KSrGeNbO6 (P4/nmm) by r²SCAN => net magnetic moment μ 0.00 μ_B/atom
Ba₂GaSe₃ (P1̄, no. 2) by r²SCAN => net magnetic moment μ 0.00 μ_B/atom
Ti₃PtP₂ (Cmcm, no. 63) by r2SCAN+rVV10 => volume 15.6 Å³/atom
Li2Mn5Al3 (R-3m) by r²SCAN => density ρ 4.29 g/cm^3, energy above the convex hull of competing phases 66 meV/atom, E_coh 3.15 eV/atom, N(E_F) 0.31 per eV per atom
Ge₃Sb₄ (P4̄3m, no. 215) by r2SCAN+D4 => volume 29.1 Å³/atom
Sr₂Fe₃O₆Te (I4/mmm, no. 139) by r²SCAN => net magnetic moment μ 0.00 μ_B/atom
MnScTiO₅ (P2₁2₁2₁, no. 19) by r2SCAN+U => volume 10.9 Å³/atom
La₂WO₅ (C2/m, no. 12) by r²SCAN => net magnetic moment μ 0.00 μ_B/atom
CoF₂ (Pbcn, no. 60) by r2SCAN+U => shear modulus μ 36 GPa, E 97 GPa [observed: CoF2 (P42/mnm): shear modulus = 39.2 GPa (single crystal, Voigt-Reuss-Hill average of measured single-crystal constants)]
ZnNiBO₄ (Pnma, no. 62), double counting: following, bands: pbesol, kelvin: 600 by PBEsol+DMFT at 600 K => share of the density of states projected onto magnetic ions at the poorer edge of that gap 44 %
Ca3Y2Sb4 (P21) by r²SCAN => formation energy per atom -1.29 eV/atom
perovskite TbVO₃ (Pnma, no. 62) by r²SCAN (remark: 4f moments left out) => net magnetic moment μ 0.40 μ_B/atom
NbRuS₄ (P1̄, no. 2) by r2SCAN+rVV10 => volume 19.1 Å³/atom
Co₂Hf₂NbN₅ (C2/m, no. 12) by r²SCAN => largest atomic magnetic moment 2.13 μ_B, net magnetization 0.00 T, spin polarization ratio at the Fermi energy (absolute value) 0.00 %, energy of the lowest non-ferromagnetic order relative to the ferromagnetic state -78 meV per magnetic atom
Sr₃La₂As₄ (Cmc2₁, no. 36) by r²SCAN => density ρ 4.72 g/cm^3, energy above the convex hull of competing phases 63 meV/atom, E_coh 4.26 eV/atom
Cu₂Pd₃Se₄ (P2₁/c, no. 14) by r²SCAN => volume 17.8 Å³/atom
AgBi₂GaO₅ (P1̄, no. 2) by r2SCAN+rVV10 => density ρ 8.46 g/cm^3, energy above the convex hull of competing phases 74 meV/atom, E_coh 4.16 eV/atom
CoNi (R3̄m, no. 166), double counting: fixed, bands: pbesol, kelvin: 600 by PBEsol+DMFT at 600 K with a fixed double counting => relative DMFT spectral weight of the magnetic ions at the poorer gap edge (taken as 0 for no gap or a gap set by a wide band) 0.00 %
MgBeTe₂ (I4̄2d, no. 122) by r2SCANh => calculated E_gap 3.03 eV
(0 1 0) monoclinic MoO₂ surface by r²SCAN => E_surf 1.68 J m⁻²
RuSbTe₄ (P1, no. 1) by r2SCAN+rVV10 => net magnetic moment μ 0.00 μ_B/atom
AlGeSe (P6₃mc, no. 186) by r2SCAN+rVV10 => shear modulus μ 23 GPa, E 57 GPa
(0 0 1) VTe surface (P4/nmm, no. 129) by r2SCAN+rVV10 => E_surf 0.18 J m⁻²
ScTa3N6 (Ia-3) by r2SCANh => net magnetic moment μ 0.00 μ_B/atom
BaNi2HfO6 (C2/m) by r2SCAN+U => formation energy per atom -2.27 eV/atom
Sc₃Si (Cmcm, no. 63) by r²SCAN => net magnetic moment μ 0.00 μ_B/atom
MnAlBO₅ (Pnma, no. 62) by r2SCAN+U => largest atomic magnetic moment 2.61 μ_B, net magnetization 0.47 T, energy of the lowest non-ferromagnetic order relative to the ferromagnetic state 1 meV per magnetic atom
Mg₃CdTe₄ (P4̄3m, no. 215) by HSE => calculated minimum vertical gap between the valence and conduction bands 2.76 eV, calculated energy gap including spin-orbit interaction 2.47 eV [observed: Mg3CdTe4 (alloy, F-43m): band gap = 2.8 eV (film)]
Ag₄PtSe₃ (P3̄, no. 147) by r2SCAN+rVV10 => net magnetic moment μ 0.00 μ_B/atom
Hf₃S₅ (R3̄m, no. 166) by r2SCAN+rVV10 => density ρ 6.98 g/cm^3, energy above the convex hull of competing phases 131 meV/atom, E_coh 6.10 eV/atom, N(E_F) 0.39 per eV per atom
rock-salt SrSe, spin-unpolarized by r²SCAN => formation energy per atom -2.38 eV/atom [observed: SrSe (Fm-3m): formation enthalpy = -385.8 kJ/mol (298 K)]
GeV2S4 (P21/m) by r²SCAN => formation energy per atom -0.81 eV/atom